First-principles data

trigonal SrCa3Cu4 in P3m1, No. 156 by PBEsol => elastic stiffness constant C33 33.83 GPa, elastic stiffness constant C44 9.10 GPa, νH 0.307, longitudinal sound velocity vl (polycrystalline) 3.645 km/s, isotropic aggregate VS 1.924 km/s, elastic Debye temperature θD 214.4 K
cubic HfCoPdIn in P-43m, No. 215 by PBEsol => electron spin polarization in an energy window around EF -11.03 %, spin-orbit-induced magnetic anisotropy energy (positive for an easy axis) 0.000 meV/atom, magneto-crystalline anisotropy energy (MAE) per volume (positive values favour an easy axis) 0.000 MJ/m³, orbital contribution to the magnetic moment of the most magnetic element 0.057 Bohr magnetons, energy difference ΔE with respect to the F-43m ordered configuration -37.92 meV/atom
monoclinic Si2CGe in Cm, No. 8 by r2SCAN => shortest Si–X distance (X in the first shell) 1.873 Å, d_max from Si to its first coordination shell 2.324 Å
Hf4AuCdC2 in P-6m2 by r2SCAN => V/N 16.9 Å³ per atom
tetragonal Au4Ag4Si in I4/mmm, No. 139 by OFR2 => calculated band-gap energy 0.00 eV
trigonal Pd2SbTe3 in P-3m1, No. 164 by LDA => calculated band-gap energy 0.00 eV
monoclinic Pb6S5Se in C2/m, No. 12 by HSE06 => lattice constant a 7.347 Å, lattice parameter b 12.74 Å, unit-cell edge length c 7.351 Å, mass density 7.593 g cm⁻³, mean distance to the closest neighbouring atom 2.975 Å, angle between the a and c axes of the conventional cell 109.5 deg
monoclinic Mg2HfZrSb4 in P2/m, No. 10 by PET-MAD-S 1.6 (machine-learned potential) => frequency of the lowest Γ-point optical mode (negative values denote imaginary frequencies) -29.06 cm⁻¹
triclinic C9H5N in P-1, No. 2 by HISS => average electron effective mass 1.82 m₀
TaCoSe5 in Cmcm, +2.25% uniaxial strain along [100], other dimensions held by HSE06 => calculated band-gap energy 0.00 eV
cubic ScNiSb in F-43m, No. 216, keeping the LuNiSb lattice by r2SCANh => calculated band-gap energy 0.63 eV [experimental value: unstrained ScNiSb (F-43m): band gap 0.38 eV (Arrhenius fit of resistivity)]
Y6Au4AlGa in Pmmm by PBEsol => calculated band-gap energy 0.00 eV